Calculated properties

## PdSeS in P213
GGA-PBE results
volume per atom: 19.0 Å³/atom

## Ba2CaNSb in P4/mmm
MACE-MPA-0+D3(BJ) (machine-learned potential) results
volume per atom: 29.3 Å³/atom

## Sb2SeTe2 in C2/m
PET-MAD-S 1.6+D3(BJ) (machine-learned potential) results
volume per atom: 30.8 Å³/atom
experiment: Sb2SeTe2 (R-3m): volume = 30.32 Å³/atom (302 K, diffraction)

## SiC in Pm
PET-OMat-S (machine-learned potential) results
volume per atom: 11.1 Å³/atom
experiment: SiC (R3m): volume = 10.33 Å³/atom (diffraction)

## HfWC in P3m1
GGA-PBEsol results
volume per atom: 13.8 Å³/atom

## FeMo3 in Fm-3m
GGA-PBE results
volume per atom: 14.8 Å³/atom

## HfNbTi2O8 in P422
GGA-PBEsol results
volume per atom: 10.1 Å³/atom

## Ti2SiGe in C2/m
GGA-PBEsol results
volume per atom: 14.9 Å³/atom

## CsVBr3 in P63/mmc
GGA-PBEsol results
remark: not the ground state
volume per atom: 30.7 Å³/atom
experiment: volume = 31.36 Å³/atom (diffraction)

## NbO in Pm-3m
r2SCAN+rVV10 results
volume per atom: 12.4 Å³/atom
experiment: volume = 12.44 Å³/atom (diffraction)

## Li4AgCl3Br2 in Immm
GGA-PBEsol results
volume per atom: 18.7 Å³/atom

## Cr3Si in Pm-3n
MACE-MPA-0 (machine-learned potential) results
volume per atom: 11.4 Å³/atom
experiment: volume = 11.81 Å³/atom (diffraction)

## NaCl-type YbS
GGA-PBE results
remark: doubtful
volume per atom: 21.7 Å³/atom
experiment: volume = 22.87 Å³/atom (diffraction)

## Sc4AlN5 in Immm
GGA-PBEsol results
volume per atom: 10.6 Å³/atom

## ordered Mg0.5Cd0.5Se in P3m1
GGA-PBE results
volume per atom: 28.2 Å³/atom

## ordered Si0.25Ge0.75O2 in C2
GGA-PBEsol results
volume per atom: 14.7 Å³/atom